DFT results

crystal	symmetry	expt.	method	volume [Å³ per atom]
RbLiCdS2	F222	-	PET-MAD-S 1.6 (machine-learned potential)	24
Hf3Pt2Se10	C2/m	-	rev-vdW-DF2	24
ZrSn2S5Se	Cm	-	PET-OMat-S+D3(BJ) (machine-learned potential)	23
PdAu2	R-3m	-	DFT-PBEsol	16
Hf4Pt2NiPdGe4	Cm	-	DFT-PBEsol	18
BaAg2Sn2	Fmmm	BaAg2Sn2 (I4/mmm): volume = 26.26 Å³/atom (diffraction)	DFT-HSE06	27
Ba2LiCuAs2	Amm2	-	DFT-HSE06	30
Hf2ZrTiN2	Amm2	-	DFT-PBEsol	14
B4Te3SeS4	P1	-	r2SCAN+D3(BJ)	25
trirutile zinc tantalate	-	ZnTa2O6 (Pbcn): volume = 11.32 Å³/atom (diffraction)	DFT-r2SCAN	12
LaRu2Al2B	P4/mmm	volume = 16.73 Å³/atom (295 K, diffraction)	OFR2	17
FePtCu2	P4mm	-	DFT-PBEsol	12
Zn4Cd6SeSTe8	P1	-	PET-MAD-S 1.6 (machine-learned potential)	31
Pd5AuSb	P4/mmm	-	DFT-r2SCAN	17
CoNi3Mn4	Im-3m	-	MEAM (force field)	12
Ti2WRu	P4/mmm	-	DFT-r2SCAN	15
MgSbSe2Br	C2/m	-	DFT-r2SCAN	27
SrCuInSeS2	Cmc2_1	-	DFT-r2SCAN	22
LiBa2CuP2	P-6m2	-	SevenNet-l3i5 (machine-learned potential)	24
ErCuAl	P-62m	-	SevenNet-0 (machine-learned potential)	19
Ba2Sr2Se3Te	Pmmm	-	DFT-r2SCAN	36
Pb4Cd3S3Se4	Cm	-	DFT-r2SCAN	26
Mo3PtSe3STe4	Cm	-	PET-MAD-S 1.6 (machine-learned potential)	23
In3Al2P2As3	Cm	-	DFT-HSE06	25